Simulation summary

With hybrid DFT (HSE06), we obtain for Al<sub>4</sub>PAs<sub>3</sub> (No. 25) (-3% uniaxial strain along [001]) a calculated minimum direct band gap of 1.859 eV. With DFT (PBEsol), we obtain for Cd<sub>2</sub>Zr<sub>3</sub>O<sub>8</sub> (No. 12) a calculated minimum direct band gap of 3.357 eV. Calculations on α-anhydrous magnesium chloride (No. 166) (+5.4% shear strain between [1-100] and [11-20]) with SOGGA11-X yield a calculated minimum direct band gap of 8.850 eV. In experiments on unstrained MgCl2 (R-3m), the band gap is 9.2 eV. Calculations on CaPS<sub>2</sub>Br (No. 12) with HSE06+D3(BJ) yield a calculated minimum direct band gap of 1.259 eV. Calculations on Mg<sub>2</sub>CuGaSe<sub>4</sub> (No. 121) (+2.4% uniaxial strain along [110]) with HISS+SOC yield a calculated minimum direct band gap of 2.561 eV. Calculations on LT-zirconium(IV) molybdate (-1% uniaxial strain along [001]) with hybrid DFT (HSE06) yield a calculated minimum direct band gap of 4.820 eV. Calculations on InAl3P3As (P3m1) (on the lattice of InGa3P3As) with HISS yield a calculated minimum direct band gap of 2.850 eV. Calculations on BaCa<sub>2</sub>PAs (No. 99) (on the lattice of BaCa2PSb) with hybrid DFT (HSE06) yield a calculated minimum direct band gap of 2.293 eV. Calculations on β-tellurium(VI) oxide with TASK yield a calculated minimum direct band gap of 2.392 eV. Calculations on CsSiS<sub>3</sub> (No. 2) (-0.75% uniaxial strain along [100]) with r²SCAN0 yield a calculated minimum direct band gap of 4.380 eV. Calculations on TiGeSi<sub>2</sub>O<sub>8</sub> (No. 71) (+1.6% biaxial strain in the (001) plane, other dimensions held) with DSH yield a calculated minimum direct band gap of 4.902 eV. With hybrid DFT (HSE06), we obtain for AlIn<sub>3</sub>P<sub>3</sub>As (No. 6) a calculated minimum direct band gap of 1.618 eV. Calculations on B<sub>2</sub>Al<sub>3</sub>As<sub>5</sub> (No. 119) with DD-PBE0+SOC yield a calculated minimum direct band gap of 1.077 eV. Calculations on Mg2Pb5Se2Te5 (R3m) with DFT (PBEsol) (remark: doubtful: the gap is so narrow that the bands may be crossed or inverted) yield a calculated minimum direct band gap of 0.526 eV. With hybrid DFT (HSE06), we obtain for RbYSTe (No. 160) a calculated minimum direct band gap of 2.906 eV and a hole effective mass m<sub>h</sub>* harmonically averaged over directions of 0.424 m₀. Calculations on Ga<sub>3</sub>NPAs (No. 44) with hybrid DFT (HSE06) yield a calculated minimum direct band gap of 0.625 eV. With DSH+SOC, we obtain for SnCdHgZnS<sub>4</sub> (No. 6) a calculated minimum direct band gap of 2.929 eV. Calculations on Sr<sub>2</sub>Ta<sub>2</sub>O<sub>7</sub> (strontium pyrotantalate) (No. 63) (+2.25% shear strain between [100] and [001]) with RS-DDH yield a calculated minimum direct band gap of 5.153 eV. Experiment gives unstrained Sr2Ta2O7 (Cmcm) a band gap of 4.5 eV. Calculations on MgO2 (Pa-3) (-1.5% biaxial strain in the (001) plane, other dimensions held) with RS-DDH yield a calculated minimum direct band gap of 8.430 eV. Experiment gives MgO2 (Pa-3) an optical gap of 4.41 eV (nanostructure, UV-Vis absorption). Calculations on KBiO2 (C2/c) with B1WC yield a calculated minimum direct band gap of 2.785 eV. Calculations on rock-salt calcia (+3% uniaxial strain along [110]) with DD-RSH-CAM yield a calculated minimum direct band gap of 7.290 eV. As measured, unstrained CaO (Fm-3m) has a smallest direct gap of 7.08 eV (assigned to Γ though others put the least direct gap at X, at an unstated temperature). Calculations on Tl<sub>6</sub>WO<sub>12</sub> (No. 148) (on the lattice of Sc6WO12) with DD-RSH-CAM yield a calculated minimum direct band gap of 2.855 eV. Calculations on TiS<sub>2</sub> (titanium disulphide) (No. 29) with DFT (r2SCAN) yield a calculated minimum direct band gap of 0.690 eV. Calculations on CdGeN<sub>2</sub> (cadmium germanium nitride) (No. 122) with BEEF-vdW yield a calculated minimum direct band gap of 0.706 eV.